Simulation summary

When Ta2Nb2CN3 (Cm) (-3% uniaxial strain along [100]) is calculated with HSEsol, the calculated band gap E_g is 0.0 eV. We ran DFT-r2SCAN on LuVNO (P4/mmm) ((001)-plane biaxial strain: +1.5%) and found that its calculated band gap E_g is 1.1 eV. We ran DD-r2SCANH on beta-InSe (-1% uniaxial deformation along [0001]) and found that its calculated band gap E_g is 1.5 eV. In the lab, unstrained InSe (P63/mmc) shows a band gap of 1.34 eV (12 K, photoluminescence). We ran DFT-PBEsol on InAl₅As₅Sb (Cm) (+1.6% uniaxial deformation along [010]) and found that its calculated band gap E_g is 1.0 eV.